DFT results

| crystal | space group | case | functional | remark | ionization energy [eV] | measured |
|---|---|---|---|---|---|---|
| B3 beryllium sulfide | - | (1 1 0)-oriented surface, 5.2-Å-thick slab | r2SCAN | - | 6.76 | - |
| zinc telluride | F-43m | (1 1 0)-oriented surface, 4.3-Å-thick slab | SCAN | - | 5.50 | ionisation energy = 5.76 eV ((110) face) |
| CdHgZnS3 | Cm | (0 1 0)-oriented surface, 6.1-Å-thick slab | PBE | - | 5.84 | - |
| hexagonal gallium telluride | - | nanosheet, 4 ML | PBEsol+D3(BJ) | - | 4.40 | GaTe (C2/m): ionisation energy = 4.95 eV |
| α-cristobalite-like carbon dioxide | P41212 | (1 0 0)-oriented surface, 8.1-Å-thick slab | r2SCAN | - | 8.72 | - |
| Si2GeP3 | - | nanosheet | PBEsol | doubtful: the result may have an error that comes from the set-up or the analysis | 5.76 | - |
| HgMg2SeTe2 | Imm2 | (1 0 0)-oriented surface, 9.0-Å-thick slab | PBE | - | 5.46 | - |
| Ga6P3Sb2As | C2 | (1 0 0)-oriented surface, 12.3-Å-thick slab | PBE | - | 4.87 | - |
| GaNbS2Se2 | Pm | nanosheet, layer count 1 | r2SCAN+D3(BJ) | doubtful | 5.68 | - |
| ordered Sc0.5Al0.5N | P-6m2 | (11-20)-oriented surface, 3.5-Å-thick slab | PBE | - | 3.64 | - |
| GaAlSb2 | R3m | (11-20) surface, 4.4 Å film | HSE06@PBE | - | 5.29 | - |
| ZnO | P42/mnm | (100) surface, 8.3 Å film | HSE06@PBE | - | 7.16 | ZnO (P63mc): ionisation energy = 7.47 eV (valence band maximum relative to vacuum) |
| silver copper sulfide | Cmcm | (0 1 0)-oriented surface, 6.8-Å-thick slab | PBE | - | 4.93 | - |
| B3 magnesium selenide | - | (1 1 0)-oriented surface, 12.6-Å-thick slab | PBEsol+D3 | - | 6.36 | - |
| ordered In0.5Ga0.5Se | P-3m1 | nanosheet, 3 ML | LDA | doubtful | 5.76 | - |
| Cs2RbI3 | I4/mmm | (1 1 0)-oriented surface, 11.3-Å-thick slab | PBEsol | - | 5.50 | - |
| ordered Hf0.5Ti0.5O2 | - | (100) slab, with a thickness of about 12 Å, orientation given in the ordered crystal's own axes | HSEsol | - | 8.35 | - |
| HgZnSeTe | R3m | (11-20) surface, 6.6 Å film | r2SCAN | - | 5.55 | - |
| ordered Ga0.6Al0.4P0.6As0.4 | R3m | (11-20)-oriented surface, 7.8-Å-thick slab | PBE | - | 5.41 | - |
| ordered HgS0.5Se0.5 | P3m1 | (11-20)-oriented surface, 6.4-Å-thick slab | PBE | - | 5.63 | - |
| indium arsenide | - | (110) slab, approximately 13 Å thick, with P on the outermost As sites | PBEsol | - | 4.98 | - |
| WMoSe4 | Pmma | sheet, 3 layers | LDA | - | 5.17 | - |
| double perovskite strontium magnesium tungstate | I4/m | (1 0 0)-oriented surface, 8.3-Å-thick slab | PBE | - | 5.41 | - |
| zincblende indium antimonide | - | (1 1 0)-oriented surface, 7.0-Å-thick slab | r2SCAN | - | 4.80 | ionisation energy = 4.84 eV (single crystal, (110) face, 1x1 surface) |